## YAlO3 (Imma), -0.75% uniaxial strain along [001]
LAK results
effective mass of electrons: 0.80 m_e

## BSb, isolated sheet
PBEsol+D3(BJ) results
remark: without LO-TO splitting
ω_max(Γ): 728 cm⁻¹

## Mo
DFT (PBEsol) results
density of states within about 0.2 eV of the Fermi energy: 0.618 states/eV per atom
mean magnitude of the group velocity on the Fermi surface: 7.958 10⁵ m/s
polycrystalline shear modulus in the Voigt-Reuss-Hill approximation: 125.4 GPa
VRH Young's modulus: 327.4 GPa
elastic stiffness c11: 494.8 GPa
elastic stiffness c12: 173.4 GPa
experimental value: shear modulus 117 GPa (297 K), Young's modulus 324 GPa (bcc), C11 460 GPa (bcc), C12 176 GPa (bcc)

## Ge3C (P63mc)
PET-OMat-S (machine-learned potential) results
average volume per atom: 17.6 Å³ per atom

## Co2Pt5IrSi8 (Cm)
MACE-MPA-0 (machine-learned potential) results
formation energy from the elements: -0.66 eV atom⁻¹

## cubic V4GaS8
DFT-LDA results
maximum atom-resolved spin moment: 1.181 μB
experimental value: V4GaS8 (R3m): ordered moment 0.3 μB (for V, the larger of two sites' moments, at 1.5 K, by neutron diffraction, on a powder)

## CoTi (Pm-3m)
DFT (PBE) results
average volume per atom: 13.3 Å³ per atom

## InGaP2 (P-4m2), in the unit cell of InGaAs2
DFT (PBE) results
elastic stiffness c44: 37.83 GPa
isotropic Poisson ratio (VRH): 0.115
longitudinal sound velocity vl (polycrystalline): 4.391 km/s
shear sound speed (polycrystalline): 2.895 km/s
θD^el: 316.0 K

## AlN, -0.8% uniaxial deformation along [11-20]
DFT (PBEsol) results
effective mass of electrons: 0.30 m_e

## DyCo4P2 (P42/mnm)
DFT (PBE) results
lattice parameter a: 7.060 Å
c-axis lattice parameter: 3.539 Å

## PtCu2 (C2/m), +1% (001) biaxial strain
DFT-LDA results
calculated bandgap: 0.00 eV

## Li2TaNbO6 (C2), -2% uniaxial deformation along [010]
DFT (PBEsol) results
distance from Nb to its farthest first-shell neighbor: 2.014 Å
mean lateral strain ε_lat: 0.232 %